Q: What does r2SCAN meta-GGA give for EuCa [P4/mmm] (remark: not the ground state; without LO-TO splitting)?
A: The highest-frequency Γ mode without LO–TO splitting is 125 1/cm.

Task: estimate the DFT (PBEsol) result for a two-dimensional crystal of WSSe.
Answer: mean in-plane stiffness (2D Young's modulus) 138.6 N/m

Q: What does MACE-MPA-0 (machine-learned potential) give for CdMnTe2 [R3m, no. 160] (remark: not the ground state)?
A: The relative energy E_rel (reference: Pmn21 structure) is 2.03 meV atom⁻¹.

Task: estimate the rSCAN result for rock salt CsCl [Fm-3m, no. 225].
Answer: theoretical min. direct gap 5.499 eV
In the lab, CsCl (Pm-3m) shows a band gap of 8.3 eV.

Q: What does MACE-MPA-0 (machine-learned potential) give for Pb2TiSiO6 [Fm-3m]?
A: The Voigt–Reuss–Hill shear modulus is 88.79 GPa, the polycrystalline Young's modulus (Hill) is 230.0 GPa, the isotropic Poisson ratio (VRH) is 0.295, the longitudinal sound speed in the polycrystalline material is 6.024 km/s, the transverse sound velocity vt of the polycrystalline aggregate is 3.246 km/s and the elastic Debye temperature θD is 477.2 K.

Q: What does DFT (PBE) give for CuAu-ordered InGaSb2 [P-4m2] (remark: doubtful)?
A: The elastic stiffness coefficient c44 is 28.78 GPa, the isotropic Poisson ratio (VRH) is 0.274, the HV (empirical estimate) is 3.238 GPa, the longitudinal sound speed in the polycrystalline material is 3.586 km/s, the transverse sound velocity vt of the polycrystalline aggregate is 2.002 km/s and the elastic Debye temperature θD is 206.4 K.

Q: What does SCAN give for BaSrHfTiO6 [F-43m, no. 216]?
A: The volume is 13 Å3/atom.

Q: What does HSE06@PBE give for ordered Ga0.5Al1.5O3 [R32, no. 155]?
A: The theoretical band gap is 6.7 eV.
In experiments on Ga0.5Al1.5O3 (alloy, R-3c), the band gap is 7.88 eV (film, XPS energy-loss onset).

Q: What does SevenNet-0 (machine-learned potential) give for TiMoCu2 [P4mm, no. 99] (remark: doubtful: it relaxed to a cell whose proportions differ from the given one's by over 8%)?
A: The volume is 14 Å3/atom.

Task: estimate the DFT (PBEsol) result for LaFe2Si2 [I4/mmm].
Answer: volume 16 Å3/atom

Q: What does PET-OMat-S (machine-learned potential) give for ordered Hf0.25Ti0.75Si2 [Amm2, no. 38] (-2% (100) biaxial strain)?
A: The ΔE vs. the undeformed cell is 8.669 meV atom⁻¹ and the mean in-plane stress (negative in compression) is -4.775 GPa.

Q: What does PBE+D3(BJ) give for SbSBr [Pnma, no. 62]?
A: The electron effective mass m* is 0.37 m_e.

Task: estimate the DFT (PBEsol) result for Hf2WTi2C5 [R3m, no. 160] (uniaxial strain ε = +0.75% along [1-100]).
Answer: volume 11 Å3/atom

Task: estimate the LAK result for ordered Mg0.5Cd0.5S [P3m1, no. 156] (uniaxial strain ε = -2% along [11-20]).
Answer: theoretical band gap 2.9 eV

Q: What does DFT (PBEsol) give for rutile GeO2 [P42/mnm]?
A: The volume is 9 Å3/atom.
When it is measured, the volume is 9.23 Å³/atom (diffraction).

Task: estimate the SCAN result for ordered WGe0.6Si1.4 [Fmm2, no. 42] (+1.5% (001) biaxial strain).
Answer: theoretical band gap 0.0 eV

Q: What does BLYP give for Ag5CoSn2 [Pmm2, no. 25] (pressurized to 2.5 GPa)?
A: The net magnetization is 0.2 μB/atom.

Task: estimate the RPBE result for MoSiC2 [P3m1].
Answer: mean density of states in a window of roughly ±0.4 eV centred on EF 0.407 states/eV per atom

Task: estimate the DFT (PBE) result for PbSrHfSnO6 [Pmmm, no. 47] (pressurized to 12 GPa).
Answer: first-shell O bond distance (max.) 2.031 Å and (V − V0)/V0 -6.496 %

Task: estimate the MACE-MPA-0 (machine-learned potential) result for TlLuS2 [R-3m, no. 166] ([0001] axis strained by +2%, remaining dimensions unchanged).
Answer: ΔE vs. the undeformed cell 2.436 meV atom⁻¹ and stress along the uniaxial loading direction (positive for tension) 1.497 GPa

Task: estimate the DFT (PBE) result for rock-salt CdTe [Fm-3m].
Answer: elastic stiffness coefficient c44 14.98 GPa, isotropic Poisson ratio (VRH) 0.325, longitudinal sound speed in the polycrystalline material 3.222 km/s, transverse sound velocity vt of the polycrystalline aggregate 1.641 km/s and elastic Debye temperature θD 179.2 K
Experimentally, CdTe (F-43m) has a Poisson's ratio of 0.4 and a Debye temperature of 160 K (calorimetric, limit T to 0 K). Experimentally, CdTe (zincblende, F-43m) has a longitudinal speed of sound of 3.4 km/s (300 K) and a transverse speed of sound of 1.7 km/s (300 K).

Q: What does DFT (PBE) give for a two-dimensional crystal of ordered Sc2S1.5Se1.5?
A: The unit-cell parameter a is 3.810 Å, the b is 6.602 Å, the average nearest-neighbour interatomic distance is 2.571 Å and the geometric thickness (center to center of the outermost atoms) is 6.210 Å.

Task: estimate the optB88-vdW result for CaHfTa2O8 [P2, no. 3] (uniaxial strain ε = -1.6% along [001]).
Answer: ΔE vs. the undeformed cell 1.905 meV atom⁻¹ and stress along the uniaxial loading direction (positive for tension) -3.017 GPa

Q: What does DFT (PBE) give for SiC [R3m]?
A: The mean density of states in a window of roughly ±0.2 eV centred on EF is 0.168 states/eV per atom.

Q: What does PBE+U give for Ba4Hf3VO12 [P4/mmm, no. 123]?
A: The volume is 14 Å3/atom.

Task: estimate the DFT (PBEsol) result for Pb2ZrTiO6 [P4mm].
Answer: lowest optical-branch frequency at the BZ center (negative for an imaginary mode) 40.16 1/cm, mean electronic dielectric constant ε∞ 6.542, polarization-averaged long-wavelength refractive index 2.558 and optical anisotropy Δn (ne − no) -0.085
Experimentally, PbZr0.5Ti0.5O3 (alloy, P4mm) has a refractive index of 2.54 (film, ellipsometry at 633 nm). Experimentally, PbZr0.5Ti0.5O3 (perovskite, P4mm) has an electronic permittivity of 5.64 (film, spectroscopic ellipsometry).

Q: What does r2SCAN meta-GGA give for AlB3N4 [P-4m2, no. 115] ((110) biaxial strain, ε∥ = +3%, ε⊥ = 0)?
A: The electron effective mass m* is 0.46 m_e.

Q: What does LDA (VWN) give for rutile MnF2 [P42/mnm] (remark: not the ground state)?
A: The net magnetization is 1.7 μB/atom.

Task: estimate the PBEsol+D3(BJ)-ATM result for ordered Ge0.5Si0.5C [P-6m2, no. 187] ([0001] axis strained by +1%, remaining dimensions unchanged).
Answer: electron effective mass m* 0.36 m_e

Task: estimate the GFN1-xTB (tight binding) result for ordered MoS0.25Se1.75 [Cm, no. 8] ((100) biaxial strain, ε∥ = +2.4%, ε⊥ = 0) (remark: doubtful: it relaxed to a cell whose proportions differ from the given one's by over 8%).
Answer: directionally averaged hole effective mass (harmonic mean) 1.277 m_e, ΔE vs. the undeformed cell 11.10 meV atom⁻¹ and mean in-plane stress (negative in compression) 3.546 GPa

Task: estimate the SevenNet-l3i5 (machine-learned potential) result for MoTeBr [F-43m, no. 216].
Answer: compression modulus 44 GPa

Q: What does PET-OMat-S (machine-learned potential) give for In2Ga2AlN5 [R3m]?
A: The Voigt–Reuss–Hill shear modulus is 80.75 GPa and the polycrystalline Young's modulus (Hill) is 204.4 GPa.